First-principles data

vdW-DF-cx predicts that VNi₃Se₄ [P4̄3m] has an average DOS within approximately ±0.2 eV of the Fermi level of 1.207 states/eV per atom.
PET-MAD-S 1.6 (machine-learned potential) predicts that ordered HgS₀.₇₅Se₀.₂₅ [Pmm2] has a bulk modulus B of 52 GPa.
PET-MAD-S 1.6 (machine-learned potential) predicts that ordered Cd₀.₇₅Hg₀.₂₅S [P4̄3m] has a cell volume per atom of 25.6 Å^3/atom.
r²SCAN gives D019 Fe3Ga [P63/mmc] (+1.6% uniaxial strain along [0001]) a cell volume per atom of 12.3 Å^3/atom. In the lab, unstrained Fe3Ga (Pm-3m) shows a volume of 12.45 Å³/atom (diffraction).
PET-OMAD-S (machine-learned potential) predicts that ZrSi₂Ge₃ [P3m1] has a cell volume per atom of 23.1 Å^3/atom.
TASK gives Y₂AlN₃ [Immm] a calculated energy gap of 1.59 eV.
HSE gives Hf₄CO₃ [Pm3̄m] a bulk modulus B of 231 GPa.
DFT-LDA gives calcium telluride (CaTe) [P6₃/mmc] (+1.5% strain along [11̄00], no Poisson relaxation) a calculated energy gap of 1.29 eV. In the lab, unstrained CaTe (Fm-3m) shows an optical gap of 4.1 eV.